Simulation summary

Ta2WVC4 in Pmm2, no. 25; HISS; calculated energy gap 0.00 eV
GaAl2As3 in I-4m2, no. 119, (110) plane strained biaxially by +2.4%; HSE06; calculated energy gap 1.86 eV
ZrNiGe half-Heusler; PBEsol+DMFT; calculated energy gap 0.61 eV
lanthanum sesquioxide in P-3m1, no. 164, under an applied pressure of 8 GPa; HSE06; calculated energy gap 5.30 eV [observed: La2O3 (P-3m1) at ambient pressure: band gap = 5.4 eV]
NbFe5 in F-43m, no. 216, under an applied pressure of 6 GPa; HSE06; calculated energy gap 0.00 eV
Ca2MnNi2 in C2/m, no. 12; PBEsol+SOC; calculated energy gap 0.00 eV
Ir2Pt in Immm, no. 71; HSE06; calculated energy gap 0.00 eV
PbZn3SSe3 in Pmm2, no. 25, with the lattice vectors of PbCd3SSe3; LDA+U; calculated energy gap 0.59 eV
Pt2Mo-type VNi2, (010) plane strained biaxially by -1.6%; HSE06; calculated energy gap 0.00 eV
Y3TaS7 in Cmcm, no. 63; HSE06; calculated energy gap 1.58 eV
W2Mo2Si7Ge in I4mm; HISS+SOC; calculated energy gap 0.00 eV
V2In2N in R-3m, no. 166; HSE06; calculated energy gap 0.00 eV
LaFBr2 in P63/mmc, -0.75% uniaxial strain along [11-20]; DSH; calculated energy gap 6.45 eV
B4N3P in Cm; B1WC; calculated energy gap 1.79 eV
Tl2SnZn2Te4 in C2/m, no. 12, with the lattice vectors of Cs2SnZn2Te4; HISS; calculated energy gap 1.26 eV
Mg3Be3Se4Te2 in P3m1, no. 156, with the lattice vectors of Cd3Be3Se4Te2; r2SCAN; calculated energy gap 1.78 eV
YRu2SiP in I4mm, no. 107, with the lattice vectors of YFe2SiP; PBEsol; calculated energy gap 0.00 eV
V2CO in P4/mmm, no. 123; r2SCAN+SOC (remark: not the ground state; doubtful); calculated energy gap 0.00 eV
GaAl2BAs4 in Pmm2, on the lattice of GaAl2BP4; HSE06; calculated energy gap 1.26 eV
CuGaI4 in I-4, no. 82, under an applied pressure of 2 GPa; ωB97X; calculated energy gap 7.22 eV
Cs4Zn2SnSi in Amm2, no. 38; r2SCAN; calculated energy gap 0.74 eV
Ca8AgAu3 in P422, no. 89; PBEsol; calculated energy gap 0.00 eV
Mg2Rh6C in Fm-3m, no. 225; HSE06; calculated energy gap 0.00 eV
BaCa3Te4 in Cmmm, no. 65; DSH; calculated energy gap 2.72 eV
Hg2Mg3ZnS6 in Cm; RS-DDH; calculated energy gap 2.35 eV
SnTaAsO6 in P312, no. 149; PBEsol; calculated energy gap 1.56 eV
RbLiCdO2 in C2/m, no. 12, +3% biaxial strain parallel to (001), zero out-of-plane strain; HSE06; calculated energy gap 2.51 eV
kesterite Ag2ZnSiSe4; HSE06; calculated energy gap 2.00 eV
CdI2-type titanium(IV) telluride; optB86b-vdW; calculated energy gap 0.00 eV [observed: band gap = 0 eV (metallic, no gap)]
Bi2S2Se in Immm, no. 71; HSE06; calculated energy gap 1.23 eV
D03 Fe3Ga, shear strain of +6.75% between the [001] and [110] directions; LDA; calculated energy gap 0.00 eV
Cs3TaS4 in I-43m, no. 217; HSE06; calculated energy gap 3.68 eV